Computed values

* Al4CuPt (I422): DFT (PBEsol) volume per atom 15.2 A^3/atom
* rock-salt ZnO (Fm-3m): DFT-LDA volume per atom 9.3 A^3/atom [measured: ZnO (P63mc): volume = 11.80 Å³/atom (diffraction)]